Q: What does DFT (LDA) give for ZnN4H8Br2 (C2/m, monoclinic)?
A: The me* is 0.57 mₑ.

In the lab, Li9Ge4 (Cmcm) shows a volume of 16.61 Å³/atom (diffraction).
Task: estimate the MACE-MPA-0 (machine-learned potential) result for Li9Ge4 (P63/mmc, hexagonal).
Answer: mean atomic volume 16 Å³ per atom

Task: estimate the DFT (PBEsol) result for ordered Cd0.5Hg0.5ZrS3 (R32, rhombohedral) ((0001) in-plane biaxial strain of +1.6%).
Answer: lattice strain Δd/d0 of the (0001) planes -2.130 %

Experimentally, unstrained La2O3 (P-3m1) has a band gap of 5.5 eV.
Q: What does GW (G₀W₀@PBE) give for hexagonal La2O3 (uniaxial strain ε = +2% along [0001])?
A: The computed bandgap energy is 5.5 eV.

Task: estimate the PET-MAD-S 1.6 (machine-learned potential) result for Ti5C2N3 (R-3m, rhombohedral).
Answer: mean atomic volume 10 Å³ per atom

When HfS2 (P-3m1) is measured, the highest zone-centre phonon is 338 cm⁻¹ (Raman at room temperature).
Q: What does DFT (LDA) give for CdI2-type HfS2 (remark: without LO-TO splitting)?
A: The highest phonon wavenumber at q = 0 (without LO–TO splitting) is 336 1/cm.

Q: What does DFT (PBEsol) give for WTi2VS8 (Cmm2, orthorhombic) ((001) in-plane biaxial strain of +2.4%)?
A: The density of states within about 0.4 eV of the Fermi energy is 0.588 states/eV per atom, the energy difference ΔE with respect to the unstrained lattice is 12.93 meV atom⁻¹ and the avg. in-plane stress (+ = tension) is 4.682 GPa.

Q: What does optB88-vdW give for GeS (F-43m)?
A: The energy relative to the Pnma phase is 348.6 meV atom⁻¹.

Task: estimate the PET-OMat-S (machine-learned potential) result for Hf2Si2Ge3C (Fmm2, orthorhombic) (remark: without LO-TO splitting).
Answer: highest phonon wavenumber at q = 0 (without LO–TO splitting) 707 1/cm

In the lab, GeS0.25Se0.75 (alloy, Pnma) shows a band gap of 1.27 eV (nanostructure, diffuse reflectance).
Task: estimate the HSE06@PBE result for ordered GeS0.25Se0.75 (Pm, monoclinic) (remark: doubtful: the step to a band edge, which was taken from another method's bands, may not hold here).
Answer: computed bandgap energy 1.2 eV

Task: estimate the PET-OMAD-S (machine-learned potential) result for ordered Mg0.5Zn0.5Se (P3m1, trigonal) ((0001) in-plane biaxial strain of +2.4%).
Answer: mean atomic volume 25 Å³ per atom

Task: estimate the MACE-MPA-0 (machine-learned potential) result for Sc3BiO6 (R3, rhombohedral).
Answer: lowest Γ-point phonon frequency excluding acoustic modes (imaginary reported as negative) 119.8 1/cm

Q: What does DFT (LDA) give for Ti2HgC2 (P4mm) (+0.75% uniaxial strain along [110])?
A: The density of states within about 0.2 eV of the Fermi energy is 0.310 states/eV per atom.

Task: estimate the DFT (PBEsol) result for NbV2MoS6 (R3, rhombohedral) ((0001) in-plane biaxial strain of +1.5%).
Answer: mean atomic volume 16 Å³ per atom

Task: estimate the DFT (r2SCAN) result for ordered Hf0.25Zr0.25Ti0.5GeSi (C222, orthorhombic) (ε = +1.5% along [010], all other strain components zero).
Answer: density of states within about 0.4 eV of the Fermi energy 0.343 states/eV per atom, energy difference ΔE with respect to the unstrained lattice 3.594 meV atom⁻¹ and uniaxial normal stress (compression negative) 5.088 GPa

Experiment gives LiMgN (Pnma) a = 7.159, b = 3.507, c = 5.014 Å (powder, on the paper's own axes). Experiment gives unstrained LiMgN (antifluorite type) a density of 2.41 g/cm³.
Q: What does DFT (PBEsol) give for LiMgN (Pnma, orthorhombic) ((100) in-plane biaxial strain of -4.5%)?
A: The lattice constant a is 7.335 angstrom, the cell length b is 3.323 angstrom, the lattice constant c is 4.765 angstrom, the theoretical density is 2.588 g/cm3, the nearest-neighbor distance averaged over all atoms is 2.027 angstrom and the smallest first-neighbour distance of magnesium is 2.081 angstrom.